| compound | space group | case | method | remark | result | experiment |
|---|---|---|---|---|---|---|
| zincblende SiGe | F$\bar{4}$3m | - | DFT-LDA | - | isotropic shear modulus μ (Hill approximation) 62.49 GPa; Hill Young's modulus E$_H$ 150.9 GPa; energy relative to the P$\bar{6}$m2 phase -7.92 meV atom⁻¹; Poisson's ratio (Hill) 0.207; calculated Vickers hardness (empirical relation) 9.435 GPa | - |
| Ag$_3$Ni$_3$Sn$_2$ | Pm | - | PET-OMat-S (machine-learned potential) | - | isotropic shear modulus μ (Hill approximation) 21.72 GPa; Hill Young's modulus E$_H$ 60.82 GPa | - |
| Cd$_2$MnZnTe$_4$ | Cm | - | MACE-MPA-0 (machine-learned potential) | - | isotropic shear modulus μ (Hill approximation) 13.80 GPa; Hill Young's modulus E$_H$ 36.90 GPa; Poisson's ratio (Hill) 0.337; aggregate compressional wave velocity V$_P$ 3.279 km s⁻¹; polycrystalline transverse sound velocity 1.627 km s⁻¹; Debye temperature from elastic constants 167.7 K | - |
| ZrCuGa$_2$ | P4/nmm | - | PET-MAD-S 1.6 (machine-learned potential) | - | isotropic shear modulus μ (Hill approximation) 46.34 GPa; Hill Young's modulus E$_H$ 120.6 GPa; single-crystal elastic constant C11 156.6 GPa; single-crystal elastic constant C12 88.08 GPa; single-crystal elastic constant C13 77.23 GPa; single-crystal elastic constant C33 123.4 GPa | - |
| In$_2$GaSb$_3$ | Imm2 | - | DFT (PBEsol) | doubtful | isotropic shear modulus μ (Hill approximation) 22.03 GPa; Hill Young's modulus E$_H$ 56.90 GPa; Poisson's ratio (Hill) 0.291; calculated Vickers hardness (empirical relation) 3.327 GPa; aggregate compressional wave velocity V$_P$ 3.636 km s⁻¹; polycrystalline transverse sound velocity 1.974 km s⁻¹ | - |
| YScIn$_2$N$_4$ | I4/mmm | - | SevenNet-l3i5 (machine-learned potential) | - | isotropic shear modulus μ (Hill approximation) 89.76 GPa; Hill Young's modulus E$_H$ 226.8 GPa; single-crystal elastic constant C11 282.1 GPa; single-crystal elastic constant C12 99.91 GPa; single-crystal elastic constant C13 100.5 GPa; single-crystal elastic constant C33 271.7 GPa | - |
| Ca3Ag3PSb2 | P-6 | on the lattice of Ca3Ag3PAs2 | PET-OMat-S (machine-learned potential) | - | isotropic shear modulus μ (Hill approximation) 39.20 GPa; Hill Young's modulus E$_H$ 102.0 GPa; single-crystal elastic constant C11 128.2 GPa; single-crystal elastic constant C12 50.75 GPa; single-crystal elastic constant C13 70.80 GPa; single-crystal elastic constant C33 127.8 GPa | - |
| cubic BaPbO3 | Pm-3m | - | PET-OMat-S (machine-learned potential) | - | isotropic shear modulus μ (Hill approximation) 62.13 GPa; Hill Young's modulus E$_H$ 154.6 GPa; single-crystal elastic constant C11 201.4 GPa; single-crystal elastic constant C12 50.26 GPa; single-crystal elastic constant C44 54.50 GPa; Poisson's ratio (Hill) 0.244 | - |
| nickel | Fm$\bar{3}$m | - | EAM (force field) | - | isotropic shear modulus μ (Hill approximation) 85.49 GPa; Hill Young's modulus E$_H$ 221.3 GPa; single-crystal elastic constant C11 244.4 GPa; single-crystal elastic constant C12 147.2 GPa; single-crystal elastic constant C44 124.7 GPa | shear modulus = 78 GPa (fcc), Young's modulus = 200 GPa (annealed), C11 = 250.8 GPa (fcc, single crystal, 300 K, adiabatic), C12 = 150 GPa (fcc, single crystal), C44 = 131.7 GPa (0 K) |
| Zr$_8$N$_5$ | P$\bar{4}$m2 | - | PET-OMat-S (machine-learned potential) | - | isotropic shear modulus μ (Hill approximation) 82.71 GPa; Hill Young's modulus E$_H$ 212.5 GPa; single-crystal elastic constant C11 305.9 GPa; single-crystal elastic constant C12 119.2 GPa; single-crystal elastic constant C13 98.29 GPa; single-crystal elastic constant C33 247.5 GPa | - |
| rubidium iodide | P6$_3$/mmc | at 1 GPa, started as P63/mmc | DFT (PBEsol) | - | isotropic shear modulus μ (Hill approximation) 4.96 GPa; Hill Young's modulus E$_H$ 13.48 GPa; single-crystal elastic constant C11 17.98 GPa; single-crystal elastic constant C12 14.36 GPa; single-crystal elastic constant C13 13.54 GPa | RbI (Fm-3m) at ambient pressure: Young's modulus = 13 GPa (polycrystal, 298 K); RbI (NaCl structure, Fm-3m) at ambient pressure: shear modulus = 5.03 GPa (polycrystal, 298 K, Voigt-Reuss-Hill average of single-crystal constants, from single-crystal elastic constants) |
| Na$_2$TlIn | F$\bar{4}$3m | - | PET-OMat-S (machine-learned potential) | - | isotropic shear modulus μ (Hill approximation) 6.45 GPa; Hill Young's modulus E$_H$ 17.11 GPa; single-crystal elastic constant C11 19.07 GPa; single-crystal elastic constant C12 15.00 GPa; single-crystal elastic constant C44 13.26 GPa; Poisson's ratio (Hill) 0.326 | - |
| L12 Fe$_3$Ga | Pm$\bar{3}$m | - | MACE-MPA-0 (machine-learned potential) | - | isotropic shear modulus μ (Hill approximation) 46.78 GPa; Hill Young's modulus E$_H$ 126.5 GPa; single-crystal elastic constant C11 161.7 GPa; single-crystal elastic constant C12 132.3 GPa; single-crystal elastic constant C44 96.29 GPa; Poisson's ratio (Hill) 0.352 | - |
| LaSn3 | Pm-3m | on the lattice of LaPb3 | PET-OMat-S (machine-learned potential) | - | isotropic shear modulus μ (Hill approximation) 20.10 GPa; Hill Young's modulus E$_H$ 50.65 GPa; single-crystal elastic constant C11 60.09 GPa; single-crystal elastic constant C12 22.67 GPa; single-crystal elastic constant C44 21.09 GPa; Poisson's ratio (Hill) 0.260 | unstrained LaSn3 (Pm-3m): Young's modulus = 64 GPa (nanoindentation), C11 = 70.5 GPa (295 K, inelastic neutron scattering), C12 = 42 GPa (295 K, inelastic neutron scattering), C44 = 33.5 GPa (295 K, inelastic neutron scattering) |
| HfNbC$_2$ | P4/mmm | - | PET-MAD-S 1.6 (machine-learned potential) | - | isotropic shear modulus μ (Hill approximation) 177.7 GPa; Hill Young's modulus E$_H$ 431.7 GPa; single-crystal elastic constant C11 489.3 GPa; single-crystal elastic constant C12 177.0 GPa; single-crystal elastic constant C13 88.81 GPa; single-crystal elastic constant C33 580.9 GPa | - |
| β-indium monoselenide | P6$_3$/mmc | - | PBE+D4+SOC | - | isotropic shear modulus μ (Hill approximation) 14.47 GPa; Hill Young's modulus E$_H$ 36.98 GPa; single-crystal elastic constant C11 63.05 GPa; single-crystal elastic constant C12 21.16 GPa; single-crystal elastic constant C13 12.79 GPa | - |
| lead metastannate | Pm$\bar{3}$m | at 20 GPa | r2SCAN meta-GGA | - | isotropic shear modulus μ (Hill approximation) 119.5 GPa; Hill Young's modulus E$_H$ 310.7 GPa; single-crystal elastic constant C11 462.1 GPa; single-crystal elastic constant C12 157.8 GPa; single-crystal elastic constant C44 101.6 GPa | - |
| Ca$_2$SrTi$_3$O$_9$ | Amm2 | - | rigid-ion Morse (force field) | doubtful | isotropic shear modulus μ (Hill approximation) 100.9 GPa; Hill Young's modulus E$_H$ 253.8 GPa; Poisson's ratio (Hill) 0.258; aggregate compressional wave velocity V$_P$ 8.441 km s⁻¹; polycrystalline transverse sound velocity 4.822 km s⁻¹; Debye temperature from elastic constants 704.3 K | - |
| Li$_2$NaGa$_2$ | I4/mmm | - | PET-OMAD-S (machine-learned potential) | - | isotropic shear modulus μ (Hill approximation) 14.37 GPa; Hill Young's modulus E$_H$ 35.83 GPa; single-crystal elastic constant C11 60.91 GPa; single-crystal elastic constant C12 -4.75 GPa; single-crystal elastic constant C13 13.86 GPa; single-crystal elastic constant C33 44.36 GPa | - |
| ScTi$_3$C$_4$ | Cmmm | - | MACE-MPA-0 (machine-learned potential) | - | isotropic shear modulus μ (Hill approximation) 159.3 GPa; Hill Young's modulus E$_H$ 384.7 GPa | - |
| SnGeSb$_2$Te$_5$ | P1 | P1 order with 56% unlike pairs | SevenNet-l3i5 (machine-learned potential) | - | isotropic shear modulus μ (Hill approximation) 11.26 GPa; Hill Young's modulus E$_H$ 28.72 GPa; maximum zone-centre vibrational frequency of the computational cell 152.8 cm⁻¹; relative energy E$_{rel}$ (reference: Cm ordering) 0.175 meV atom⁻¹ | - |
| Ge7S2Se5 | C2/m | - | PET-MAD-S 1.6 (machine-learned potential) | - | isotropic shear modulus μ (Hill approximation) 31.04 GPa; Hill Young's modulus E$_H$ 74.15 GPa | - |
| Bi$_5$As$_3$ | R3m | - | PET-OMAD-S (machine-learned potential) | - | isotropic shear modulus μ (Hill approximation) 18.03 GPa; Hill Young's modulus E$_H$ 47.33 GPa; single-crystal elastic constant C11 77.61 GPa; single-crystal elastic constant C12 33.28 GPa; single-crystal elastic constant C13 31.17 GPa; single-crystal elastic constant C33 45.97 GPa | - |
| In$_3$PAs$_2$ | P3m1 | - | DFT (PBE) | doubtful | isotropic shear modulus μ (Hill approximation) 24.54 GPa; Hill Young's modulus E$_H$ 63.55 GPa; single-crystal elastic constant C11 87.70 GPa; single-crystal elastic constant C12 38.74 GPa; single-crystal elastic constant C13 28.03 GPa; single-crystal elastic constant C33 99.92 GPa | - |